Simulation summary

Task: estimate the DFT (r2SCAN) result for tetragonal Ti8FeAu3 in P4/mmm.
Answer: calculated band gap 0.00 eV

Task: estimate the hybrid DFT (HSE06) result for tetragonal rubidium hexabromostannate(IV) in I4/m.
Answer: calculated band gap 2.29 eV

Task: estimate the DFT (r2SCAN) result for hexagonal La3MnWO6S3 in P63/m.
Answer: calculated band gap 0.40 eV

Task: estimate the DFT (r2SCAN) result for rhombohedral MgIn2SnO6 in R3.
Answer: calculated band gap 2.50 eV

Q: What does DFT (r2SCAN) give for tetragonal Rh2Pt9Cu in P4/mmm?
A: The calculated band gap is 0.00 eV.

Q: What does hybrid DFT (HSE06) give for trigonal YbMn2Sb2 in P-3m1?
A: The calculated band gap is 0.61 eV.
Experiment gives it a band gap of 0.4 eV (single crystal, thermal activation of resistance).

Q: What does hybrid DFT (HSE06) give for rhombohedral AuSn2SeS3 in R-3m?
A: The calculated band gap is 0.49 eV.

Q: What does hybrid DFT (HSE06) give for rhombohedral Rb2CeU3O12 in R-3m?
A: The calculated band gap is 3.56 eV.

Task: estimate the GW (G0W0@r²SCAN) result for PdAs2O6 in P-31m.
Answer: calculated band gap 3.12 eV

Q: What does hybrid DFT (HSE06) give for FrH4I3 in C2/m?
A: The calculated band gap is 2.43 eV.

Q: What does hybrid DFT (HSE06) give for triclinic Bi2Mo2O7(TeO3)2 in P-1?
A: The calculated band gap is 3.81 eV.

Task: estimate the hybrid DFT (HSE06) result for triclinic Li4Cr3Sn2V3O16 in P1.
Answer: calculated band gap 2.12 eV

Q: What does hybrid DFT (HSE06) give for K3PH6 in Cmc21?
A: The calculated band gap is 3.71 eV.

Task: estimate the hybrid DFT (HSE06) result for monoclinic C14H8I2N4 in P21/c.
Answer: calculated band gap 3.12 eV

Task: estimate the hybrid DFT (HSE06) result for orthorhombic ordered BaTe0.75Se0.25 in Cmmm.
Answer: calculated band gap 2.33 eV

Task: estimate the hybrid DFT (HSE06) result for rhombohedral scandium(III) fluoride in R-3c.
Answer: calculated band gap 8.90 eV